Simulation summary

Q: What does r²SCAN+D3(BJ) give for Cu1 F1 O2 (C2221) (remark: doubtful)?
A: The lattice constant a is 5.692 Å.

Task: estimate the r²SCAN result for Al3 Mg1 Rh4 (Cmmm) (+1% biaxial strain in the (001) plane).
Answer: lattice constant a 6.066 Å, lattice constant b 12.13 Å, lattice constant c 2.970 Å, density 7.854 g/cm³, mean distance to the nearest neighbour 2.588 Å and shortest distance from Rh to its first shell of neighbours 2.573 Å

Q: What does r²SCAN give for Ca1 Ge2 Rh3 (P6/mmm) (-1% uniaxial strain along [0001])?
A: The lattice constant a is 5.655 Å, the lattice constant c is 3.679 Å, the density is 8.052 g/cm³, the mean distance to the nearest neighbour is 2.594 Å, the shortest distance from Ca to its first shell of neighbours is 3.265 Å and the longest distance from Ca to its first shell of neighbours is 3.679 Å.

When Te5 Zr1 (orthorhombic Cmcm) is measured, a = 3.98, b = 14.5, c = 13.72 Å (earlier experimental structure determination, on the paper's own axes). When unstrained Te5 Zr1 (Cmcm) is measured, the density is 6.079 g/cm³ (298 K, pycnometry).
Q: What does r²SCAN+D3(BJ) give for Te5 Zr1 (Cmcm) (-2% biaxial strain in the (001) plane)?
A: The lattice constant a is 3.936 Å, the lattice constant b is 14.45 Å, the lattice constant c is 13.81 Å, the density is 6.167 g/cm³, the mean distance to the nearest neighbour is 2.877 Å and the shortest distance from Te to its first shell of neighbours is 2.763 Å.

Q: What does r²SCAN give for Cu1 O7 S2 (P-1) (at 3 GPa)?
A: The lattice constant a is 4.906 Å, the lattice constant b is 6.606 Å, the lattice constant c is 8.006 Å, the density is 3.154 g/cm³, the mean distance to the nearest neighbour is 1.505 Å and the shortest distance from O to its first shell of neighbours is 1.421 Å.

Task: estimate the r²SCAN result for Hf2 N4 Zr3 (P-3m1) (+3% biaxial strain in the (0001) plane).
Answer: lattice constant a 3.317 Å, lattice constant c 12.92 Å, density 9.263 g/cm³, mean distance to the nearest neighbour 2.295 Å, shortest distance from Hf to its first shell of neighbours 2.260 Å and longest distance from Hf to its first shell of neighbours 2.294 Å

Experimentally, Ag1 B1 C4 N4 (cubic, P-43m) at ambient pressure has a = 5.732 Å and a density of 1.964 g/cm³ (X-ray density).
Q: What does HSE06 give for Ag1 B1 C4 N4 (P-43m) (at 6 GPa)?
A: The lattice constant a is 5.551 Å, the density is 2.162 g/cm³, the mean distance to the nearest neighbour is 1.281 Å, the shortest distance from B to its first shell of neighbours is 1.546 Å, the longest distance from B to its first shell of neighbours is 1.546 Å and the change in volume is -11.54 %.

Q: What does r²SCAN give for Co2 Nb3 Rh1 (Cm) (at 3 GPa)?
A: The lattice constant a is 9.418 Å, the lattice constant b is 5.523 Å, the lattice constant c is 7.221 Å, the density is 9.639 g/cm³, the mean distance to the nearest neighbour is 2.611 Å and the shortest distance from Rh to its first shell of neighbours is 2.652 Å.